| crystal | symmetry | system | measured | functional | remark | result |
|---|---|---|---|---|---|---|
| zinc-blende CdS | F-43m, #216 | - | CdS (P63mc): bulk modulus 61.5 GPa | PET-OMat-S (machine-learned potential) | - | bulk modulus 54 GPa |
| (11-20)-oriented Li2Si surface | R-3m, #166 | 8.6 Å thin film | - | MACE-MPA-0 (machine-learned potential) | - | surface energy 0.59 J/m² |
| (1 0 0)-oriented ThSbTe surface | P4/nmm, #129 | 10.9 Å thin film | - | r2SCAN+SOC | - | work function 4.05 eV |
| Li5CuCl6 | P3m1 | neutral Cl vacancy (site 4 of 6), 36-atom cell, from the pure elements | - | PBE | - | defect formation energy 4.20 eV |
| Ti2ZrN3 | I4/mmm, #139 | - | - | MACE-MPA-0 (machine-learned potential) | - | energy of formation -1.71 eV per atom |
| CaMnSi | P4/nmm | (100) surface, 5.9 Å film | - | PBE | - | density of states within about 0.2 eV of the Fermi level 0.707 states/eV per atom; spin polarisation near the Fermi level 2.38 %; largest spin moment on one atom 2.346 μB |
| BaGa4Se7 | Pc | neutral Ga vacancy (site 1 of 4), 24-atom cell, from the pure elements | - | PBEsol | doubtful | defect formation energy 2.86 eV |
| Hf2SSe3 | P3m1, #156 | point defect V_Se⁰ (site 1 of 6), 36-atom simulation cell, with respect to the elemental phases | - | MACE-MPA-0+D3(BJ) (machine-learned potential) | - | defect formation energy 3.19 eV |
| Nb2AsP | Pc, #7 | - | - | PBEsol | - | computed band gap 0.00 eV |
| β-HgS | F-43m | (110) surface, 22.9 Å film | - | LAK | doubtful: it includes the strain energy of another functional's geometry | surface energy 0.27 J/m² |
| TiSiC2 | P3m1 | - | - | MS2 | - | mean electron mass 0.29 electron masses |
| (1 1 0)-oriented InSb surface | - | 7.0 Å thin film | - | PBE | - | surface energy 0.37 J/m² |
| SnHg2NiLi4 | R3m, #160 | point defect Cu_Ni, 1 in every 4 substituted | - | PET-OMat-S (machine-learned potential) | - | substitution energy -0.05 eV |
| GeSb2S2Te2 | R3m | sheet, 1 layer | - | r2SCAN | doubtful | electron affinity 4.86 eV |
| W2SSe3 | P3m1, #156 | point defect V_W⁰ (next to 3 S and 3 Se), simulation box of 24 atoms | - | HSE06 | doubtful: the moment doesn't fit the electron count, so bands are partly filled on this k-mesh | computed gap between filled and empty levels 0.000 eV; net spin moment of the cell 1.5 μB; largest spin moment on one atom 0.144 μB |
| GaN | - | (001) slab, with a thickness of about 8 Å | - | PBEsol | - | lattice constant a 2.986 Å; mean distance to the nearest neighbour 2.088 Å; height between the outermost atoms 6.351 Å |
| Zn2PBr | R3m, #160 | 2D sheet, 4 layers thick | - | PBE+D3(BJ) | doubtful | work function 4.08 eV |
| BiSbGa2Te6 | Pm, #6 | 2D sheet, 2 layers thick | - | HSE06@PBE | - | computed smallest direct gap 0.709 eV |
| Mg3HgO4 | Cmmm | neutral Hg vacancy, 32-atom cell, from the pure elements | - | SevenNet-0 (machine-learned potential) | - | defect formation energy 0.64 eV |
| (0001)-oriented C40 NbSi2 surface | P6222, #180 | 8.8 Å thin film | NbSi2 (P6222): work function 4.34 eV | PBEsol | - | work function 4.05 eV |
| rhombohedral SbI3 | R-3, #148 | 2D sheet, 2 layers thick | - | PBE+D3(BJ) | - | cleavage energy 0.22 J/m² |
| (11-20)-oriented Ag2BaS2 surface | P-3m1, #164 | 6.5 Å thin film | - | PBE | doubtful: it includes the strain energy of another functional's geometry | surface energy 0.48 J/m² |
| TlAgTe | Pnma, #62 | - | - | HSE06@PBE | - | computed smallest direct gap 1.201 eV |
| TiZrSe2Te2 | Pm, #6 | - | - | PBE+D3(BJ) | - | energy of formation -1.01 eV per atom |
| In2SeS | P-6m2, #187 | point defect Si_In (next to 1 In and 3 Se), 6.25% Si doping, +0.8% biaxial strain in the (0001) plane | - | PBE+D3(BJ) | doubtful | net spin moment of the cell 0.308 μB; largest spin moment on one atom 0.028 μB |
| Si5C2Ge3 | Cm, #8 | - | - | r2SCAN | - | lattice constant a 11.72 Å; lattice constant b 3.569 Å; lattice constant c 8.848 Å |
| Zn2SSe | P3m1, #156 | - | - | PBE | - | volume 21.8 Å³ per atom |
| SbAsTa2O8 | Pnn2, #34 | - | - | PBE | - | mean distance from Sb to its 2 nearest neighbours 2.069 Å |
| SiC | Cm, #8 | - | SiC (27-layer polytype, R3m): volume 10.34 Å³/atom (diffraction) | MEAM (force field) | doubtful: it relaxed to a cell whose proportions differ from the given one's by over 8% | volume 8.9 Å³ per atom |
| (1 1 1)-oriented Ag surface | - | 4.7 Å thin film | - | PBE+D3(BJ) | doubtful | density of states within about 0.2 eV of the Fermi level 0.300 states/eV per atom |
| Ni3Co3Fe2 | P-4m2, #115 | - | - | revTPSS | doubtful: it includes the strain energy of another functional's geometry | energy of formation -0.04 eV per atom |
| (0 0 1)-oriented face-centered cubic Ti surface | - | 6.1 Å thin film | - | PBEsol | - | mean distance to the nearest neighbour 2.764 Å; distance between the film's outermost nuclei 3.764 Å; shortest distance between two atoms 2.764 Å |